Simulation summary

compound & symmetry & system & theory & remark & result & lab value \\
\hline
2H-NiCsF₃ & - & spins ferromagnetic & r2SCAN & - & atomic volume 18 Å³ per atom & NiCsF3 (P63/mmc): volume = 17.60 Å³/atom (diffraction) \\
rubidium potassium silver antimonide (Rb₂KAg₃Sb₂) & R3̄m & - & PBEsol & - & C13 12.48 GPa; C33 38.55 GPa; C44 8.72 GPa; isotropic Poisson ratio (VRH) 0.330; longitudinal wave velocity of the polycrystalline aggregate 2.451 km/s; polycrystalline transverse sound velocity 1.235 km/s & - \\
barium silver germanide (BaAg₂Ge₃) & P6/mmm & - & PBEsol & - & atomic volume 22 Å³ per atom & - \\
C₁₄H₁₂CoN₂O₁₀ & P1̄ & at 8 GPa & rVV10 & - & total magnetic moment per atom 0.0 μ_B/atom & - \\
ordered PbS₀.₇₅Te₀.₂₅ & C2/m & -0.75% uniaxial strain along [100] & PBEsol & doubtful: the gap is so narrow that the bands may be inverted & hole eff. mass (directional harmonic avg.) 0.115 mₑ & - \\
scheelite-type MoCaO₄ & - & at 8 GPa & MN15-L & - & theoretical lowest direct bandgap 4.187 eV & MoCaO4 (I41/a) at ambient pressure: band gap = 3.87 eV (powder, optical band gap) \\
Hf6CoSe2 & P-62m & +2.4% uniaxial strain along [1-100] & r2SCAN & - & mean transverse strain ε_trans -0.672 % & - \\
ordered MnS₀.₇₅Se₀.₂₅ & P3m1 & - & r2SCAN & - & maximum site-projected spin moment 4.466 μ_B & - \\
ordered Sr₁.₅Ca₁.₅Sn₅ & C2 & - & OFR2 & - & electronic DOS in a window of about ±0.4 eV centered on the Fermi energy 0.397 states/eV per atom & - \\
Y-Cu-Zn-Al compound YCuZnAl₂ & I4mm & - & HSE06 & - & electronic DOS in a window of about ±0.2 eV centered on the Fermi energy 0.289 states/eV per atom & - \\
AgLi2IrH6 & P-3m1 & -1% biaxial strain in the (0001) plane & PET-MAD-S 1.6+D3(BJ) (machine-learned potential) & - & atomic volume 10 Å³ per atom & - \\
rock-salt NbC & Fm-3m & +1.12% shear strain between [110] and [001] & MS2 & - & strain energy Es 0.743 meV/atom; shear stress component 1.940 GPa & - \\
Ca2Ag & P-62m & - & PET-OMAD-S (machine-learned potential) & - & E_form -0.2 eV per atom & - \\
BaFePtO6 & P-31c & spins ferromagnetic & WC & - & total magnetic moment per atom 0.2 μ_B/atom & - \\
D019 Fe3Ga & P63/mmc & - & PBEsol & - & atomic volume 12 Å³ per atom & Fe3Ga (Pm-3m): volume = 12.67 Å³/atom (diffraction) \\
3R β-CuCNS & - & -0.8% uniaxial strain along [11-20] & MACE-MPA-0 (machine-learned potential) & - & atomic volume 18 Å³ per atom & unstrained CuCNS (Pbca): volume = 16.53 Å³/atom (diffraction) \\